Calculated properties

Calculations on Cr$_4$ZrN$_5$ [R$\bar{3}$m, #166] with PBE yield a magnetization M of 1.03 μ_B/atom. With PBE, we obtain for CoPd [P3m1] (+2.4% uniaxial strain along [0001], other dimensions held) a magnetization M of 1.10 μ_B/atom. When unstrained CoPd (alloy, Fm-3m) is measured, the saturation moment per atom is 1.165 μB (magnetic induction).